Formula & Symmetry & System & Method & Remark & Result & experiment \\
\hline
BiSbSeTe2 & R3m & +1.5% biaxial strain in the (0001) plane, other dimensions held & PBE+D3(BJ) & without LO-TO splitting & highest Γ-point phonon frequency 165 cm⁻¹ & - \\
WPtS$_{4}$ & P$\bar{6}$m2, no. 187 & (0001)-plane biaxial strain: -1% & PBE+D3(BJ) & - & density of states within about 0.2 eV of the Fermi energy 0.551 states/eV per atom; strain energy 2.278 meV per atom; average in-plane normal stress (+ tensile, − compressive) -1.805 GPa & - \\
D03 Fe$_{3}$Ga & Fm$\bar{3}$m, no. 225 & ferromagnetic (110) sheets with alternating magnetization & PBEsol & - & mean atomic volume 11.1 A^3/atom & Fe3Ga (Pm-3m): volume 12.67 Å³/atom (diffraction) \\
IrPt$_{7}$Si$_{8}$ & Pm, no. 6 & (100)-plane biaxial strain: -1.5% & PBE & - & density of states within about 0.4 eV of the Fermi energy 0.239 states/eV per atom; strain energy 6.738 meV per atom; average in-plane normal stress (+ tensile, − compressive) -4.887 GPa & - \\
Pt2Si & I4/mmm & - & PBE & - & E$_{form}$ -0.69 eV per atom & formation enthalpy -190 kJ/mol (298.15 K, calorimetry) \\
β-quartz silica & - & +1% [0001] uniaxial strain & r2SCAN & - & CBM effective mass 0.52 m0 & SiO2 (amorphous): electron mass 0.5 m_e (film, tunnelling effective mass, thermally grown thin oxide, Fowler-Nordheim tunnelling) \\
TaMoSeSTe$_{2}$ & P3m1, no. 156 & - & rev-vdW-DF2 & - & density of states within about 0.2 eV of the Fermi energy 0.585 states/eV per atom & - \\
InGa$_{5}$N$_{6}$ & Cm, no. 8 & - & rev-vdW-DF2 & - & computed direct gap E$_{g}$,dir 1.169 eV & - \\
γ′-trinickel aluminide & - & at 4 GPa & LDA & doubtful: the smearing may have much effect on the result & magnetic moment per atom 0.00 μB/atom & Ni3Al (Pm-3m) at ambient pressure: saturation moment per atom 0.0563 μB (magnetization measurement) \\
SrSnO$_{2}$ & P4mm, no. 99 & - & HSE06@PBE & - & computed direct gap E$_{g}$,dir 1.783 eV & - \\
TiHf$_{2}$VO$_{8}$ & P2, no. 3 & lattice fixed to that of TiHf$_{2}$NbO$_{8}$ & PBEsol & doubtful: the average over energy may be far from the value at the Fermi level itself, and can even change the other way & density of states within about 0.4 eV of the Fermi energy 0.280 states/eV per atom; spin polarization near E$_{F}$ 97.91 % & - \\
GaAlSb2 & R3m & -2.4% biaxial strain in the (0001) plane & LDA & - & computed direct gap E$_{g}$,dir 0.348 eV & - \\
Ti2W2MoS10 & - & sheet & PBEsol & - & computed band-gap energy 0.00 eV & - \\
Zn$_{2}$CrP$_{2}$O$_{9}$ & C2, no. 5 & - & PBE+U & - & E$_{form}$ -2.29 eV per atom & - \\
InPS$_{4}$ & I$\bar{4}$, no. 82 & - & AM05 & - & mean atomic volume 25.1 A^3/atom & volume 23.87 Å³/atom (diffraction) \\
zinc tin nitride & R3m, no. 160 & - & PBE & without LO-TO splitting & highest Γ-point phonon frequency 602 cm⁻¹ & - \\
WMoAgAl$_{5}$ & P4/mmm, no. 123 & (100)-plane biaxial strain: +1.2% & r2SCAN & - & mean atomic volume 15.5 A^3/atom & - \\
LuAl$_{3}$O$_{6}$ & R3, no. 146 & - & MACE-MPA-0+D3(BJ) (machine-learned potential) & without LO-TO splitting & highest Γ-point phonon frequency 737 cm⁻¹ & - \\
CdSc$_{2}$S$_{4}$ & P1, no. 1 & - & MACE-MPA-0 (machine-learned potential) & - & Voigt–Reuss–Hill shear modulus 10.96 GPa; modulus of elasticity (Hill average) 28.72 GPa; maximum phonon frequency at Γ (simulation cell) 356.9 cm⁻¹; relative energy E$_{rel}$ (reference: I$\bar{4}$ ordering) 17.75 meV per atom; Poisson's ratio from the Hill-averaged bulk and shear moduli 0.310; longitudinal wave speed c$_{L}$ in a polycrystal 3.724 km/s & - \\
K$_{2}$AuGaCl$_{6}$ & Fm$\bar{3}$m, no. 225 & - & SevenNet-0 (machine-learned potential) & - & E$_{form}$ -1.26 eV per atom & - \\
BaPbZr$_{2}$O$_{6}$ & Pmm2, no. 25 & +0.8% [001] uniaxial strain & PBE & - & CBM effective mass 0.68 m0 & - \\
ordered AlAs$_{0.5}$Sb$_{0.5}$ & Ima2, no. 46 & - & LAK & doubtful: it includes the strain energy of another functional's geometry & relative energy E$_{rel}$ (reference: P$\bar{4}$m2 ordering) 3.897 meV per atom & - \\
GdFe10Si2 & Immm & - & PBE+U & - & highest spin magnetic moment among all atomic sites 7.040 μ_B & - \\
ordered ScIn$_{0.5}$Al$_{0.5}$O$_{3}$ & R3, no. 146 & - & MACE-MPA-0+D3(BJ) (machine-learned potential) & without LO-TO splitting & highest Γ-point phonon frequency 652 cm⁻¹ & - \\